Computed values

PET-MAD-S 1.6 (machine-learned potential) predicts that monoclinic As₂Ga₃In₃P₂Sb₂ in Cm, monoclinic has a formation energy of -0.30 eV per atom.
DFT (PBEsol) gives orthorhombic CN₃RuTi₃ in Pmm2, orthorhombic a theoretical band gap of 0.00 eV.
optB88-vdW gives 1T-HfSe2 in P-3m1 (at 1 GPa) a theoretical smallest direct gap of 1.407 eV. Measurements on HfSe2 (1T, P-3m1) at ambient pressure find a smallest direct gap of 2.02 eV (reflectivity).
DFT (PBEsol) predicts that hexagonal Al₃Cu₂Y in P6/mmm, hexagonal ([0001], [11-20] shear strain component = +1.5%) has a lowest optical phonon at the zone centre (negative if imaginary) of 122.8 cm⁻¹.
DFT (r2SCAN) gives hexagonal GeC (germanium carbide) in P-6m2, hexagonal (biaxially strained by -3% in the (0001) plane) an energy relative to the unstrained cell of 36.62 meV/atom and a mean in-plane stress, positive in tension of -16.87 GPa.
PET-OMat-S (machine-learned potential) predicts that hexagonal Al₂HfTiZn₄ in P-6m2, hexagonal has a formation energy of -0.06 eV per atom.
HSE06+D3(BJ) predicts that monoclinic LiSO₃F (lithium fluorosulfonate) in C2/m, monoclinic (biaxially strained by +0.75% in the (001) plane) (remark: without LO-TO splitting) has a highest zone-center phonon of 1369 cm⁻¹.
DFT (r2SCAN) gives tetragonal CuPtW in P4/nmm, tetragonal a lowest optical phonon at the zone centre (negative if imaginary) of 50.72 cm⁻¹.
DFT (PBEsol) gives tetragonal C₅NbSi₄ in I-4, tetragonal a density of states within about 0.2 eV of the Fermi level of 0.346 states/eV per atom, a shear modulus (Hill average) of 97.90 GPa, a Young's modulus (Hill average) of 253.9 GPa, an elastic constant C11 of 302.0 GPa, an elastic constant C12 of 150.8 GPa and an elastic constant C13 of 163.7 GPa.
hybrid DFT (HSE06) gives tetragonal Ga₂LaNiZn in I-4m2, tetragonal a formation energy of -0.53 eV per atom.
hybrid DFT (HSE06) predicts that gamma-Nb4N3 in I4/mmm has a volume of 11.7 Å³ per atom.
BEEF-vdW predicts that tetragonal Cu₃SbTe₄ in I-42m, tetragonal has a density of states within about 0.2 eV of the Fermi level of 0.415 states/eV per atom.
WC gives trigonal Cs₆OTe₂ in P-3m1, trigonal a theoretical band gap of 1.71 eV.
DFT (PBEsol) gives tetragonal Al₂MgTe₄ in I-4, tetragonal a volume of 31.7 Å³ per atom.
DFT (PBEsol) predicts that Ba3Sn2PbO9 in P-3m1 has a formation energy of -2.12 eV per atom.
hybrid DFT (HSE06) predicts that tetragonal Hf₃Zn in P4/mmm, tetragonal has a lowest optical phonon at the zone centre (negative if imaginary) of 91.34 cm⁻¹.
DFT (PBEsol) predicts that rhombohedral BaPdSn₂ in R-3m, rhombohedral has a formation energy of -0.73 eV per atom.
HISS predicts that CaY2Ag2Au in I4mm has a theoretical band gap of 0.00 eV.
PET-OMat-S (machine-learned potential) predicts that Mg5PdIn in P4/mmm (remark: without LO-TO splitting) has a highest zone-center phonon of 262 cm⁻¹.
DFT (r2SCAN) predicts that orthorhombic Al₅Si₃ in Cmmm, orthorhombic has a formation energy of 0.22 eV per atom.
DFT (PBEsol) predicts that orthorhombic OSe₃Sr₄ in Pmmm, orthorhombic has a volume of 26.6 Å³ per atom.
SCAN predicts that rhombohedral HfO₆SiSn₂ in R3, rhombohedral ((0001) biaxial strain, ε_∥ = -3%, ε_⊥ = 0) has a theoretical band gap of 1.85 eV.
r²SCAN+rVV10 gives tetragonal F₂Mn₂OSr₂Te₂ in I4/mmm, tetragonal (uniaxial strain ε = -1.5% along [110]) a volume of 19.8 Å³ per atom.
DFT (r2SCAN) gives BaCuZnGa in R3m a formation energy of -0.28 eV per atom.